Simulation summary

CdSe, (10-10) film, ≈11 Å thick, Se → S substitution at the outermost Se sites
functional: HSE03
calculated VBM–CBM gap: 2.1 eV

GeAsSe (Pnna)
functional: r2SCAN+D3(BJ)
calculated VBM–CBM gap: 1.9 eV

AgHF2 (R-3m), (11-20) facet, 5.5 Å thick film
functional: HSE06@PBE
calculated VBM–CBM gap: 4.0 eV

ordered Mg0.5Cd0.5Cl2 (P2/c), sheet, 1L
functional: PBE0@PBE
calculated VBM–CBM gap: 6.5 eV

Al4GaInN6 (R3)
functional: DFT-LDA
calculated VBM–CBM gap: 2.5 eV

rock-salt PbSe
functional: GW (G₀W₀@PBE)
calculated VBM–CBM gap: 0.7 eV
experimental value: band gap 0.27 eV (powder, diffuse reflectance)

Ga2In4P3As3 (Cm)
functional: B3LYP
calculated VBM–CBM gap: 1.0 eV

ThCr2Si2-type Ru2BaAs2 (I4/mmm), (101) facet, 4.0 Å thick film
functional: r2SCAN meta-GGA
calculated VBM–CBM gap: 0.2 eV
experimental value: bulk Ru2BaAs2 (I4/mmm): band gap 0 eV (a metal, no gap)

diamond cubic Sn, (111) facet, hydrogen-terminated film, 15.1 Å thick
functional: GGA-PBE
remark: doubtful: so small a gap may close between the k-points
calculated VBM–CBM gap: 0.0 eV
experimental value: bulk Sn (Fd-3m): band gap 0 eV (at an unstated temperature)

Sn2W (P6222), (0001) facet, 12.5 Å thick film
functional: HSE06 hybrid DFT
calculated VBM–CBM gap: 0.0 eV

TaMoSe4 (Cm), sheet, 1 layer
functional: optB88-vdW
calculated VBM–CBM gap: 0.0 eV

pyrite-type RuS2, (001) facet, 11.2 Å thick film
functional: GGA-PBEsol
calculated VBM–CBM gap: 0.8 eV
experimental value: bulk RuS2 (pyrite, Pa-3): band gap 1.3 eV (indirect, approximate, optical absorption)

rhombohedral MoS2, sheet, N = 4 layers
functional: GGA-PBE
calculated VBM–CBM gap: 0.9 eV

Föppl-structure LiO, (11-20) facet, 4.7 Å thick film
functional: HSE06@PBE
calculated VBM–CBM gap: 4.1 eV
experimental value: bulk LiO (P63/mmc): optical gap 3.0 eV (powder, 295 K, UV/Vis diffuse reflectance)

NiSi2, (111) film, ≈9 Å thick, Si → Pt substitution at the outermost Si sites
functional: DFT-LDA
calculated VBM–CBM gap: 0.0 eV

PdK2As2 (Cmcm)
functional: HSE06 hybrid DFT
calculated VBM–CBM gap: 1.5 eV

ordered SnS1.5Se0.5 (R-3m)
functional: B3LYP
calculated VBM–CBM gap: 1.8 eV

ordered Sc0.25In0.25Al0.5N (Imma)
functional: GGA-PBEsol
calculated VBM–CBM gap: 1.8 eV

Ag, (0001) film, film thickness ~14 Å
functional: r2SCAN meta-GGA
calculated VBM–CBM gap: 0.0 eV

ordered SrZr0.5Ti0.5O3 (I4/m), (100) facet, 5.6 Å thick film
functional: GGA-PBE
calculated VBM–CBM gap: 3.6 eV

α-quartz SiO2 (P3221)
functional: r2SCAN0
calculated VBM–CBM gap: 8.8 eV
experimental value: band gap 9.0 eV (quartz, approximate)

alpha-GeTe (R3m)
functional: HSE06 hybrid DFT
remark: doubtful
calculated VBM–CBM gap: 1.1 eV
experimental value: optical gap 0.5 eV

ordered Nb0.5Ta0.5Si (Amm2), (010) facet, 8.2 Å thick film
functional: GGA-PBE
calculated VBM–CBM gap: 0.0 eV

Pb3Ba (R-3m), (0001) facet, 22.6 Å thick film
functional: GGA-PBE
calculated VBM–CBM gap: 0.0 eV
experimental value: bulk Pb3Ba (R-3m): band gap 0 eV (a metal, no gap)